| formula | space group | system | method | average volume per atom [A^3/atom] | expt. |
|---|---|---|---|---|---|
| C8H10N14O4 | P-1 | biaxial ε_∥ = -1%, (001) plane | rVV10 | 9.6 | unstrained C8H10N14O4 (P-1): volume = 9.96 Å³/atom (150 K, diffraction) |